* C12H12N2Te2 [P-1], at 1.5 GPa: r2SCAN+D3(BJ) (remark: doubtful: the cell isn't fully relaxed) volume 10.2 Å³ per atom [measured: C12H12N2Te2 (P-1) at ambient pressure: volume = 11.63 Å³/atom (93 K, diffraction)]
* Ge<sub>3</sub>Si<sub>5</sub>Zr<sub>4</sub> [#8]: PET-OMat-S (machine-learned potential) volume 17.5 Å³ per atom
* Cs<sub>2</sub>F<sub>4</sub>O<sub>2</sub>Te [#139]: SevenNet-0 (machine-learned potential) volume 23.2 Å³ per atom
* Cd<sub>3</sub>Se<sub>4</sub>Sn [#139]: DFT-r2SCAN volume 24.0 Å³ per atom